Calculated properties

| Formula | Space group | Case | Method | Remark | Result | measured |
|---|---|---|---|---|---|---|
| monoclinic indium disilicate | C2/m | (110) face, 10.4 Å film | PBE+D3(BJ) | doubtful: it includes the strain energy of another functional's geometry | surface energy 1.01 J/m2 | - |
| α-quartz silicon dioxide | - | - | Vashishta (force field) | - | mean atomic volume 12.6 A^3/atom | volume = 12.56 Å³/atom (diffraction) |